DFT (r2SCAN) gives Ag₂SO₂ (space group Fdd2) a density of states within about 0.4 eV of the Fermi level of 0.399 states/eV per atom.
DFT (r2SCAN) gives beryllium cadmium zinc telluride (Be₃Cd₂Zn₂Te₇) (space group R3m) a mean electron effective mass of 0.16 m_e.
rVV10 gives PtNiS4 (space group P2/m) a bulk modulus of 56 GPa.
r²SCAN+D3(BJ) gives Cu₂AuSiS₄ (space group I-42m) a density of states within about 0.2 eV of the Fermi level of 0.648 states/eV per atom.
PET-MAD-S 1.6 (machine-learned potential) predicts that AlBAs₂ (space group P-4m2) ((001) in-plane biaxial strain of -1.5%) has an energy relative to the unstrained cell of 4.603 meV/atom and a mean in-plane stress, positive in tension of -2.772 GPa.
hybrid DFT (HSE06) predicts that lithium aluminum tantalum oxide (LiAl₂TaO₆) (space group Pnnm) has a calculated band gap of 5.3 eV.
optB88-vdW predicts that MnIr₃ intermetallic (space group P2/m) (remark: doubtful: it includes the strain energy of another functional's geometry) has a formation energy of -0.1 eV/atom.
MACE-MPA-0 (machine-learned potential) predicts that yttrium gallium nitride (Y₃GaN) (space group Pm-3m) (ε_[001] = +1.6%, uniaxial) has a volume of 22 Å³/atom.
hybrid DFT (HSE06) predicts that HfPdCuGe2 (space group I-4m2) has a calculated band gap of 0.0 eV.
hybrid DFT (HSE06) gives RbBrF₆ (space group R-3m) ((10-10) in-plane biaxial strain of +3%) a calculated band gap of 5.3 eV.
MACE-MPA-0 (machine-learned potential) gives Zr2NS (space group P63/mmc) (remark: without LO-TO splitting) a highest zone-center phonon frequency of 460 cm-1.
As measured, BN (hexagonal (h-BN), P63/mmc) has a smallest direct gap of 6.45 eV (film, doped, 300 K, photocurrent excitation spectroscopy). HISS predicts that h-BN (space group P63/mmc) has a calculated smallest direct gap of 6.745 eV.
DFT (r2SCAN) gives barium cadmium platinum silicide (BaCd₂PtSi) (space group I4mm) a resistivity times mean free path, ρλ (along c) of 14.39 10⁻¹⁶ Ω m².
In the lab, unstrained CaO (NaCl type, Fm-3m) shows a smallest direct gap of 6.88 eV (single crystal, 2 K, direct gap at X point). DFT (PBEsol) gives rock-salt CaO (space group Fm-3m) (-1% biaxial strain in the (111) plane) a calculated smallest direct gap of 3.861 eV.
hybrid DFT (HSE06) predicts that Cs2SeF2Cl4 (space group I4/mmm) has a calculated smallest direct gap of 3.792 eV and a hole mass (harmonic mean over directions) of 2.029 m_e.
hybrid DFT (HSE06) gives Si₄GeC₃ (space group P-43m) a volume of 13 Å³/atom.